{"formula": "orthorhombic ordered InTe0.75S0.25", "sg": "No. 65", "case": "(001) in-plane biaxial strain of +0.8%", "xc": "DFT (PBE)", "a-axis lattice constant [angstrom]": 7.172, "cell parameter along the b axis [angstrom]": 12.21, "unit-cell edge length c [angstrom]": 11.91, "ρ [g/cm^3]": 5.566, "average nearest-neighbor distance [angstrom]": 2.950, "smallest first-neighbour distance of indium [angstrom]": 2.533}
{"formula": "rhombohedral Na3H6TaO7", "sg": "No. 146", "xc": "DFT (PBE)", "a-axis lattice constant [angstrom]": 8.750, "unit-cell edge length c [angstrom]": 7.941, "ρ [g/cm^3]": 3.482, "average nearest-neighbor distance [angstrom]": 1.469, "smallest first-neighbour distance of sodium [angstrom]": 2.360, "longest Na bond length in the first coordination shell [angstrom]": 2.534}
{"formula": "Gd3LaB24", "sg": "P4/mmm", "xc": "PBE+U", "a-axis lattice constant [angstrom]": 4.120, "unit-cell edge length c [angstrom]": 16.48}
{"formula": "rhombohedral Li2NiMn3O8", "sg": "No. 166", "xc": "PBE+U", "a-axis lattice constant [angstrom]": 5.818, "unit-cell edge length c [angstrom]": 14.63}
{"formula": "K8LiAlP4", "sg": "C2/m", "case": "+1.5% biaxial strain in the (010) plane", "xc": "DFT (PBE)", "a-axis lattice constant [angstrom]": 18.53, "cell parameter along the b axis [angstrom]": 5.649, "unit-cell edge length c [angstrom]": 10.06, "ρ [g/cm^3]": 1.505, "average nearest-neighbor distance [angstrom]": 2.859, "smallest first-neighbour distance of phosphorus [angstrom]": 2.205}
{"formula": "tetragonal KLiH2S2", "sg": "No. 115", "xc": "DFT (PBEsol)", "a-axis lattice constant [angstrom]": 5.528, "unit-cell edge length c [angstrom]": 3.807, "ρ [g/cm^3]": 1.601, "average nearest-neighbor distance [angstrom]": 1.885, "smallest first-neighbour distance of potassium [angstrom]": 2.941, "longest K bond length in the first coordination shell [angstrom]": 3.120}
{"formula": "tetragonal Nb2O5", "sg": "No. 139", "xc": "DFT (PBEsol)", "a-axis lattice constant [angstrom]": 5.226, "unit-cell edge length c [angstrom]": 9.606, "ρ [g/cm^3]": 3.365, "average nearest-neighbor distance [angstrom]": 1.904, "shortest Nb nearest-neighbor distance [angstrom]": 1.884, "expt.": "Nb2O5 (phase not stated): density 4.55 g/cm³"}
{"formula": "trigonal Al4ZrC4", "sg": "No. 164", "case": "at 4 gigapascals", "xc": "r2SCAN meta-GGA", "a-axis lattice constant [angstrom]": 3.318, "unit-cell edge length c [angstrom]": 21.83, "ρ [g/cm^3]": 3.945, "average nearest-neighbor distance [angstrom]": 2.027, "smallest first-neighbour distance of aluminum [angstrom]": 1.903, "longest Al bond length in the first coordination shell [angstrom]": 2.162, "expt.": "Al4ZrC4 (P-3m1) at ambient pressure: a = 3.325, c = 21.972 Å (X-ray powder diffraction)"}